DFT results

CeLa2P3 (P-3m1, No. 164) by HSE06 → sizes of the largest moments within atomic spheres (Ce) 0.98 μB
C12H16Cl2CuN4O2 (P-1, No. 2) by HSE06 → sizes of the largest moments within atomic spheres (Cu) 0.68 μB
FK3O4Ru (I4/mcm, No. 140) by HSE06 → sizes of the largest moments within atomic spheres (Ru) 0.83 μB, sizes of the largest moments within atomic spheres (O) 0.18 μB
CaIr2O6 (Pnma) by HSE06 → sizes of the largest moments within atomic spheres (Ir) 0.75 μB, sizes of the largest moments within atomic spheres (O) 0.36 μB
F3Pd (R-3c, No. 167) by HSE06 → sizes of the largest moments within atomic spheres (Pd) 0.75 μB [measured: F3Pd (R-3): ordered moment 1.75 μB (powder, for Pd, neutron diffraction)]
Cr2MoO9Sr3 (P-3m1, No. 164) by HSE06 → sizes of the largest moments within atomic spheres (Cr) 2.33 μB
CaCoF6Tl2 (R-3m, No. 166) by HSE06 → sizes of the largest moments within atomic spheres (Co) 2.67 μB
CoCrCuO4 (P4122, No. 91) by HSE06 → sizes of the largest moments within atomic spheres (Cr) 2.45 μB, sizes of the largest moments within atomic spheres (Co) 2.45 μB, sizes of the largest moments within atomic spheres (Cu) 1.03 μB, sizes of the largest moments within atomic spheres (O) 0.23 μB